With DFT-PBE, we obtain for monoclinic SnCdTe2 [C2/m, #12] (in the unit cell of SnGeTe2) (remark: without LO-TO splitting) a top zone-centre optical mode of 115 cm^-1.
Calculations on YInGa2O6 [R3] with MACE-MPA-0 (machine-learned potential) (remark: without LO-TO splitting) yield a top zone-centre optical mode of 604 cm^-1.
Calculations on Ga4TeSeS2 [P3m1] with DFT (LDA) (remark: without LO-TO splitting) yield a top zone-centre optical mode of 331 cm^-1.
With DFT-PBE, we obtain for YPtBi [F-43m] (remark: without LO-TO splitting) a top zone-centre optical mode of 154 cm^-1.
With DFT-PBE, we obtain for orthorhombic Ga2AlP3 [Imm2, #44] (sheared by +4.5% between the [001] and [100] axes) (remark: without LO-TO splitting) a top zone-centre optical mode of 432 cm^-1.
Calculations on tetragonal HgZnTe2 [P-4m2, #115] with DFT-PBEsol (remark: without LO-TO splitting) yield a top zone-centre optical mode of 174 cm^-1.
In experiments on AgBr (Fm-3m), the highest zone-centre phonon is 85 cm⁻¹ (25 K, far-infrared reflection). With DFT (LDA), we obtain for cubic AgBr [Fm-3m, #225] (remark: without LO-TO splitting) a top zone-centre optical mode of 98 cm^-1.
Experimentally, C (Fd-3m) has a highest zone-centre phonon of 1332 cm⁻¹ (diamond, single crystal, Raman). Calculations on cubic diamond (C) with DFT-PBE (remark: without LO-TO splitting) yield a top zone-centre optical mode of 1294 cm^-1.
With DFT (LDA), we obtain for cubic IrCoAl2 [Fm-3m, #225] (remark: without LO-TO splitting) a top zone-centre optical mode of 366 cm^-1.
With DFT-PBE, we obtain for hexagonal Na2InSn [P6_3/mmc, #194] (remark: without LO-TO splitting) a top zone-centre optical mode of 162 cm^-1.
Calculations on In2GaPAs2 [P3m1] with PET-OMAD-S (machine-learned potential) (remark: without LO-TO splitting) yield a top zone-centre optical mode of 336 cm^-1.
With DFT-PBEsol, we obtain for ZnSiN2 [P3m1] (remark: without LO-TO splitting) a top zone-centre optical mode of 1000 cm^-1.
Calculations on tetragonal Ir2Cu [P4/mmm, #123] with PET-OMat-S (machine-learned potential) (remark: without LO-TO splitting) yield a top zone-centre optical mode of 294 cm^-1.
In the lab, unstrained ZnTe (zinc blende, F-43m) shows a highest zone-centre phonon of 177 cm⁻¹ (single crystal, 300 K, off-resonance Raman). With BLYP+D3, we obtain for cubic ZnTe [F-43m, #216] (biaxial ε∥ = -1.2%, (001) plane) (remark: without LO-TO splitting) a top zone-centre optical mode of 184 cm^-1.
When unstrained YbC6 (stage-1 graphite intercalation compound, P63/mmc) is measured, the highest zone-centre phonon is 1515 cm⁻¹ (300 K, micro-Raman). With DFT-PBEsol, we obtain for hexagonal YbC6 [P6_3/mmc, #194] (biaxial ε∥ = -2.25%, (0001) plane) (remark: without LO-TO splitting) a top zone-centre optical mode of 1626 cm^-1.
Calculations on trigonal Ca3SiSe [P3m1, #156] with PET-OMat-S (machine-learned potential) (remark: without LO-TO splitting) yield a top zone-centre optical mode of 325 cm^-1.